{"formula": "C10H6F4I2N2S", "sg": "P-1", "xc": "r²SCAN+rVV10", "V/N [Å³ per atom]": 13.1}
{"formula": "La2Ni5Si4", "sg": "Fmmm", "xc": "DFT (r2SCAN)", "V/N [Å³ per atom]": 15.9}
{"formula": "Sc3MgCu4", "sg": "R-3m", "xc": "DFT (r2SCAN)", "V/N [Å³ per atom]": 16.5}
{"formula": "C8H14O6", "sg": "P2_1", "xc": "r²SCAN+rVV10", "V/N [Å³ per atom]": 8.4}
{"formula": "Rb2MnF6", "sg": "P63mc", "xc": "r²SCAN+U", "V/N [Å³ per atom]": 16.1, "observed": "volume 15.67 Å³/atom (diffraction)"}
{"formula": "C3H3AgN2", "sg": "Pbca", "xc": "r²SCAN+rVV10", "V/N [Å³ per atom]": 10.8, "observed": "volume 11.54 Å³/atom (293 K, diffraction)"}
{"formula": "Ce3MnSe8Tl4", "sg": "R-3m", "xc": "r²SCAN+rVV10", "V/N [Å³ per atom]": 29.1}
{"formula": "P3Rb2", "sg": "Fmmm", "xc": "r²SCAN+rVV10", "V/N [Å³ per atom]": 31.2, "observed": "volume 31.77 Å³/atom (diffraction)"}
{"formula": "C17H13ClCuN4O4", "sg": "P-1", "xc": "r²SCAN+rVV10", "V/N [Å³ per atom]": 10.0}
{"formula": "Pt3Sn2Sb", "sg": "Cmcm", "xc": "DFT (r2SCAN)", "V/N [Å³ per atom]": 20.4}
{"formula": "Ba4Bi3FeO12", "sg": "Im-3m", "xc": "r²SCAN+U", "V/N [Å³ per atom]": 15.4}
{"formula": "GaLi2", "sg": "Cmcm", "xc": "DFT (r2SCAN)", "V/N [Å³ per atom]": 15.3, "observed": "volume 15.83 Å³/atom (diffraction)"}
{"formula": "Co2Gd2I", "sg": "P-6m2", "xc": "DFT (r2SCAN)", "V/N [Å³ per atom]": 23.9}
{"formula": "AgBa8", "sg": "I4/mmm", "xc": "DFT (r2SCAN)", "V/N [Å³ per atom]": 57.0}
{"formula": "FrGaSe2", "sg": "C2/c", "xc": "r²SCAN+rVV10", "V/N [Å³ per atom]": 34.4}
{"formula": "MgRhSc", "sg": "Pnma", "xc": "DFT (r2SCAN)", "V/N [Å³ per atom]": 18.3}
{"formula": "N3Sr2Ta", "sg": "Cmcm", "xc": "DFT (r2SCAN)", "V/N [Å³ per atom]": 16.1, "observed": "N3Sr2Ta (C2/c): volume 17.68 Å³/atom (diffraction)"}
{"formula": "BiCeLiS4", "sg": "Imma", "xc": "r²SCAN+rVV10", "V/N [Å³ per atom]": 25.8}
{"formula": "ordered In0.5Al0.5S", "sg": "C2/c", "xc": "r²SCAN+rVV10", "V/N [Å³ per atom]": 23.8}
{"formula": "AgHgO4V", "sg": "C2", "xc": "DFT (r2SCAN)", "V/N [Å³ per atom]": 14.2, "observed": "volume 14.04 Å³/atom (293 K, diffraction)"}
{"formula": "FeNa3O3", "sg": "Cc", "xc": "r²SCAN+U", "V/N [Å³ per atom]": 13.7, "observed": "volume 14.05 Å³/atom (diffraction)"}
{"formula": "CsK5O9Ru2", "sg": "Pnma", "xc": "DFT (r2SCAN)", "V/N [Å³ per atom]": 18.7}
{"formula": "MnNa3Sc2Se6", "sg": "C2/m", "xc": "DFT (r2SCAN)", "V/N [Å³ per atom]": 22.5}
{"formula": "Mg2Pd5Zn", "sg": "Pbam", "xc": "DFT (r2SCAN)", "V/N [Å³ per atom]": 14.9}
{"formula": "BeNaO4P", "sg": "I-4", "xc": "DFT (r2SCAN)", "V/N [Å³ per atom]": 11.4, "observed": "BeNaO4P (P21/c): volume 10.74 Å³/atom (diffraction)"}
{"formula": "N5UZr4", "sg": "I4/m", "xc": "DFT (r2SCAN)", "V/N [Å³ per atom]": 12.5}
{"formula": "CaInNY2", "sg": "P4/mmm", "xc": "DFT (r2SCAN)", "V/N [Å³ per atom]": 22.6}
{"formula": "RhSc3Si2Y3", "sg": "Amm2", "xc": "DFT (r2SCAN)", "V/N [Å³ per atom]": 22.6}
{"formula": "Ti4GaGe7", "sg": "I-4m2", "xc": "DFT (r2SCAN)", "V/N [Å³ per atom]": 15.9}
{"formula": "Fr2Pd3Po4", "sg": "Fmmm", "xc": "r²SCAN+rVV10", "V/N [Å³ per atom]": 35.1}
{"formula": "Ra2S4Th", "sg": "Pbam", "xc": "r²SCAN+rVV10", "V/N [Å³ per atom]": 32.1}
{"formula": "C6GeMn22", "sg": "P-1", "xc": "DFT (r2SCAN)", "V/N [Å³ per atom]": 10.8}